Computed values

Task: estimate the WC result for Ag2TaNbO6 (R-3).
Answer: calculated lowest direct band-gap energy E_dir 1.513 eV

Q: What does DFT-PBE give for Co4Hf4Ge7 (I4/mmm) ((001) biaxial strain, ε = -0.5%)?
A: The atomic volume is 15 A^3/atom.

Task: estimate the DFT-PBE result for GeSiO4 (C2) (+1.5% uniaxial strain along [100]).
Answer: conduction-band effective mass 0.60 m_e

Task: estimate the DFT-PBEsol result for cubic ruthenium ditelluride (remark: doubtful).
Answer: volumetric mass density 9.028 g/cm³
Experiment gives RuTe2 (Pa-3) a density of 9.066 g/cm³ (pyrite).

Task: estimate the DFT-r2SCAN result for zirconium disilicide (Fm-3m).
Answer: volumetric mass density 3.936 g/cm³, mean NN distance 2.723 Å, cell parameter a 6.289 Å and minimum nearest-neighbour distance for Zr 2.723 Å
When ZrSi2 (phase not stated) is measured, the density is 4.88 g/cm³ (orthorhombic).

Task: estimate the SevenNet-l3i5 (machine-learned potential) result for ordered Sn0.5Ge0.5Se0.5Te0.5 (P4mm) (-1.5% [100] uniaxial strain).
Answer: atomic volume 29 A^3/atom

Task: estimate the DFT-PBE result for an ultrathin sheet of ordered SnS0.25Te1.75.
Answer: DOS near EF (about ±0.2 eV) 0.393 states/eV per atom

Q: What does DFT (LDA) give for PbHfH6 (C2/m)?
A: The volumetric mass density is 9.892 g/cm³, the mean NN distance is 2.029 Å, the cell parameter a is 6.907 Å, the cell length b is 3.191 Å, the c is 6.745 Å and the conventional unit cell angle β is 117.8 degrees.

Q: What does DFT-PBEsol give for silica (I4/mmm) (external pressure of 3 GPa)?
A: The cell parameter a is 8.894 Å, the c is 5.236 Å, the volumetric mass density is 1.927 g/cm³, the mean NN distance is 1.600 Å, the minimum first-shell distance around O is 1.597 Å and the maximum first-shell O–neighbour separation r_max is 1.605 Å.
Experiment gives SiO2 (hexagonal quartz-like) at ambient pressure a density of 2.65 g/cm³.

Task: estimate the DFT (LDA) result for SnGeO4 (Pnc2).
Answer: calculated lowest direct band-gap energy E_dir 0.963 eV

Q: What does DFT (LDA) give for SbFeO3 (P4mm)?
A: The total magnetic moment per atom is 0.0 μB/atom.

Q: What does DFT-PBEsol give for Ga3AlP4 (Amm2) (at 1.5 GPa)?
A: The harmonic average of the effective mass of holes over crystal directions is 0.241 m_e.

Task: estimate the DFT-r2SCAN result for Ti2W2AlC3 (P3m1).
Answer: ΔEf -0.5 eV/atom

Q: What does DFT-PBEsol give for manganese diselenide (Pa-3) ((001) biaxial strain, ε = +3%) (remark: not the ground state)?
A: The calculated bandgap energy is 0.0 eV.

Task: estimate the DFT-r2SCAN result for ordered Ga0.8Al0.2As (Imm2).
Answer: atomic volume 23 A^3/atom

Task: estimate the DFT-r2SCAN result for TiSiC2 (R3m) (lattice fixed to that of ZrSiC2) (remark: without LO-TO splitting).
Answer: top zone-centre optical mode 639 1/cm

Task: estimate the DFT-r2SCAN result for ordered Mg0.125Cd0.5Zn0.375O (Pm) (-2.4% [001] uniaxial strain).
Answer: atomic volume 14 A^3/atom

Task: estimate the SevenNet-0 (machine-learned potential) result for Cu2InGaO4 (P-3m1).
Answer: ΔEf -1.2 eV/atom

Q: What does DFT-PBE give for BaZnOSe (Pm)?
A: The ΔEf is -1.7 eV/atom.

Q: What does DFT-PBE give for hafnium silicate (F-43m) (remark: doubtful)?
A: The atomic volume is 23 A^3/atom.
In the lab, HfSiO4 (I41/amd) shows a volume of 10.73 Å³/atom (diffraction).

Task: estimate the DFT-PBE result for SrCaAl2O6 (P4/mmm) (+1.5% uniaxial strain along [001], other dimensions held).
Answer: mean NN distance 2.061 Å, minimum first-shell distance around O 1.899 Å and maximum first-shell O–neighbour separation r_max 1.923 Å

Task: estimate the DFT-PBE result for an ultrathin sheet of ordered Hf0.5Zr0.5SeTe.
Answer: work function φ 4.9 eV

Q: What does DFT-HSE06 give for Pb2SnTiO6 (R3m)?
A: The calculated bandgap energy is 4.0 eV.

Task: estimate the vdW-DF-cx result for PdAu (R-3m) ((0001) biaxial strain, ε = -0.5%).
Answer: DOS near EF (about ±0.2 eV) 0.603 states/eV per atom, average electron speed at the Fermi level 5.410 10⁵ m/s, strain-induced change in total energy 0.659 meV per atom and mean in-plane normal stress in the tension-positive convention -1.337 GPa